First-principles data

* M'-LuTaO4 (P2/c): DFT (r2SCAN) calculated bandgap energy 4.55 eV
* Y2CuAgSe4 (#6), (001) in-plane biaxial strain of +2.4%, no out-of-plane cell relaxation: hybrid DFT (HSE06) calculated bandgap energy 2.30 eV
* Ba2CoPO6 (#225), lattice fixed to that of Sr2CoPO6: DFT-PBEsol calculated bandgap energy 0.00 eV
* LuSe2 (Pmmn), -1.5% uniaxial strain along [100]: hybrid DFT (HSE06) calculated bandgap energy 0.00 eV
* LiH3N3C3S3Cl (#160): DFT (r2SCAN) calculated bandgap energy 1.92 eV
* Li3Au8 (#12): DFT (r2SCAN) calculated bandgap energy 0.00 eV
* ordered Hf0.5Ti0.5S1.5Se0.5 (#6), (100) in-plane biaxial strain of +1.5%, no out-of-plane cell relaxation: OFR2 calculated bandgap energy 0.38 eV
* Ca3MgMo4O16 (#5), +1.5% [001]/[010] shear strain: hybrid DFT (HSE06) calculated bandgap energy 4.19 eV
* BeCu2PbTe4 (#5): DFT (r2SCAN) calculated bandgap energy 0.00 eV
* C2H4As4 (#9): HSE06+D3(BJ) calculated bandgap energy 2.12 eV
* Ta5Nb3Mn4In4 (I4mm), at 7.5 GPa: rSCAN calculated bandgap energy 0.00 eV
* NbRuCoPt (#47), (001)-plane biaxial strain: -1.5%: BEEF-vdW calculated bandgap energy 0.00 eV
* Sr2Zn3Ga4Pb (#115): WC calculated bandgap energy 0.00 eV
* Pd2PtAl2 (C2): hybrid DFT (HSE06) calculated bandgap energy 0.00 eV
* HfFeGa2 (#63): r²SCAN+rVV10 calculated bandgap energy 0.00 eV
* Na2ScCrO4 (P2/m): hybrid DFT (HSE06) calculated bandgap energy 4.28 eV
* Hg5ZnSe5Te (P3): r²SCAN50 calculated bandgap energy 2.41 eV
* C4H6N2Te2Pb (#59), pressure: 1 GPa: DD-r²SCANH+SOC calculated bandgap energy 3.22 eV
* Nb5CuAl4 (#123), (110)-plane biaxial strain: -0.8%: DFT (r2SCAN) calculated bandgap energy 0.00 eV
* SnO (#31): DFT (LDA) calculated bandgap energy 1.34 eV; vs measured: SnO (P4/nmm): band gap 0.7 eV (indirect, optical absorption)
* Pd7Co (I4/mmm): PBEsol+DMFT (remark: not the ground state) calculated bandgap energy 0.00 eV
* Cd7SSe4Te2 (#166): hybrid DFT (HSE06) calculated bandgap energy 0.00 eV
* Cd2HgO3 (#44): PBEsol+D3 calculated bandgap energy 0.00 eV
* Hf4BC3 (Pm-3m): DFT (LDA) calculated bandgap energy 0.00 eV
* Hg3Sn2S2Te3 (#160): hybrid DFT (HSE06) calculated bandgap energy 0.00 eV
* CoPd2PtNi4 (#123): hybrid DFT (HSE06) calculated bandgap energy 0.00 eV
* LuB12 (#225), lattice fixed to that of NpB12: hybrid DFT (HSE06) calculated bandgap energy 0.00 eV; vs measured: unstrained LuB12 (Fm-3m): band gap 0 eV (a metal, no gap)
* Ca2HfNb3Ir4 (#21), pressure: 6 GPa: DFT (r2SCAN) calculated bandgap energy 0.00 eV
* La2Co2PbGe3Si2 (#8): DFT-PBEsol calculated bandgap energy 0.00 eV
* Mg2ScSbN4 (Pmn21): evGW@r²SCAN calculated bandgap energy 4.12 eV
* IrCu4Ag (#156): DFT-PBEsol calculated bandgap energy 0.00 eV
* ordered Ba0.25Sr0.75O2 (#69), uniaxial strain ∥ [001]: -2%: hybrid DFT (HSE06) calculated bandgap energy 4.21 eV